AlB2-type ZrB₂ in P6/mmm
functional: revPBE+D3
C33: 460 GPa
C44: 281 GPa
C66: 278 GPa
experiment: C33 436 GPa (single crystal, 300 K, rectangular parallelepiped resonance), C44 247.5 GPa (single crystal, 300 K), C66 255.4 GPa (single crystal, 300 K, rectangular parallelepiped resonance)